DFT results

r2SCAN, static, by perturbation theory predicts that RbMoO3(IO3) (space group Pna21) has a static powder SHG coefficient of 6.30 pm/V and a static second-harmonic d coefficient for like polarizations in the most favorable direction of 10.09 pm/V.

r2SCAN+rVV10 predicts that RhAsO (space group P213, no. 198) has an E_f of -1.0 eV/atom.

DFT (r2SCAN) predicts that Pt3Al5Si (platinum aluminum silicide) (space group P3m1, no. 156) has an E_f of -0.9 eV/atom.

r2SCAN+rVV10 predicts that Zr2Si2AsTe (space group P4mm, no. 99) has a fraction of incident solar radiation absorbed by a flat surface of 49 %, a localised surface plasmon Q factor (−ε_1/ε_2) for 633 nm light of 0.00 and a R(633 nm) of 52 %.

PBEsol, quasi-harmonic to first order predicts that MoAsP (space group Cmc21, no. 36) has an average linear thermal expansion coefficient at room temperature (PBEsol) of 6.3 ppm/°C, an average linear thermal expansion coefficient from 300 to 1000 K calculated with PBEsol of 7.0 ppm/°C and a GGA-PBEsol mean Grüneisen coefficient at room temperature of 1.38.

DFT (r2SCAN) predicts that MnRuAl2 (space group P4/mmm) has a mass per unit volume of 6.38 g/cm³, an E_compound − E_competing phases of 4 meV/atom, a cohesive energy per atom of 4.75 eV/atom and a N(E_F) of 0.23 per eV per atom.

hybrid DFT (HSE06) predicts that ThAg2As2 (thorium silver arsenide) (space group P63/mmc, no. 194) has a mean atomic volume of 23 Å³ per atom.

In the lab, TeO2 (P41212) shows a volume of 14.70 Å³/atom (diffraction). r2SCAN+rVV10 predicts that tellurium dioxide (space group P21/c, no. 14) has a mean atomic volume of 16 Å³ per atom.

rev-vdW-DF2 predicts that GaTeI (space group Pna21, no. 33) has an E_f of -0.3 eV/atom.

DFT (r2SCAN) gives YTa2O6 (yttrium tantalum oxide) (space group Pmn21, no. 31) a width of the transparency window above the lowest plasmon of 3.02 eV, a bandwidth of hyperbolic dispersion of 0.00 eV, a chroma C* of 18, a lightness index L* of 27, an a* (+ red, − green) of 13 and a color coordinate b* of -12.

DFT (PBEsol) predicts that Ta2AuN (space group P-6m2) has a smallest principal value of the phonon-limited resistivity tensor at room temperature of 25.04 μΩ·cm, a ratio of the largest to the smallest principal resistivity of 1.19 and a 300 K nanowire resistivity for a square cross section 8 nm on a side of 48.4 μΩ·cm.

a learned potential, quasi-harmonic to first order, on a structure that the potential relaxed and DFT didn't predicts that Gd2Ni3B6 (space group Cmmm) has an orientationally averaged coefficient of linear thermal expansion α at room temperature from a machine-learned interatomic potential of 8.1 ppm/°C, an average linear CTE (300–1000 K, MLIP) of 9.6 ppm/°C, a Grüneisen parameter γ at room temperature (MLIP) of 1.51, a thermal pressure coefficient αK_T at room temperature (MLIP) of 4.34 MPa/K, an axial thermal expansivity along a at room temperature using a machine-learned force field of 4.7 ppm/°C and a MLIP-predicted axial thermal expansion coefficient α_b at room temperature of 7.2 ppm/°C.

hybrid DFT (HSE06) predicts that Ac4O5Te (space group P-3m1) has a theoretical minimum direct energy gap of 1.92 eV, a mass per unit volume of 8.70 g/cm³ and an E_compound − E_competing phases of 76 meV/atom.

DFT (r2SCAN) predicts that CsCl-type CaPd (space group Pm-3m, no. 221) has a mean atomic volume of 22 Å³ per atom.

DFT (r2SCAN) predicts that CsIO2F2 (space group Pca21) has an electronic dielectric constant of 2.72.

DFT (r2SCAN) gives AgRh(CO3)2 (space group P63/m, no. 176) a net spin moment of 0.0 μB/atom.

DFT (r2SCAN) gives ScTi2N2 (scandium titanium nitride) (space group Immm, no. 71) an E_f of -1.7 eV/atom.

r2SCAN+rVV10 predicts that CaPb2As2 (calcium lead arsenide) (space group R-3m, no. 166) has a net spin moment of 0.0 μB/atom.

DFT (r2SCAN) gives Cs2AgBr4 (cesium silver bromide) (space group I4/mmm, no. 139) a width of the transparency window above the lowest plasmon of 0.00 eV, a bandwidth of hyperbolic dispersion of 0.57 eV, a chroma C* of 8, a lightness index L* of 34, an a* (+ red, − green) of -4 and a color coordinate b* of -7.

DFT (r2SCAN) gives KNaB2O4 (space group R-3) an E_f of -2.4 eV/atom.

r2SCAN+rVV10 gives Na3AlAs2 (sodium aluminum arsenide) (space group Ibam, no. 72) a main component V_zz of the arsenic EFG tensor of -8.17 10²¹ V/m², an arsenic quadrupole asymmetry parameter of 0.24, a ⁷⁵As nuclear quadrupole resonance (NQR) frequency of 31.0 MHz and an arsenic-75 nuclear quadrupole coupling of 61.4 MHz.

r2SCAN+rVV10 predicts that tin diiodide (space group C2/m, no. 12) has a hole effective mass in the heaviest direction of 0.96 m_0, an energy separation to the next band at the valence band maximum of 0.75 eV, a minimum energy separation to the next conduction band for states near the CBM of 0.38 eV and a minimum splitting between the top two valence bands near the VBM of 0.57 eV.

DFT (r2SCAN) gives RuBe2Ga intermetallic (space group Fm-3m, no. 225) an E_f of -0.1 eV/atom.

r2SCAN+rVV10 gives Cs2MgHgBr6 (cesium magnesium mercury bromide) (space group Fm-3m, no. 225) an E_f of -1.5 eV/atom.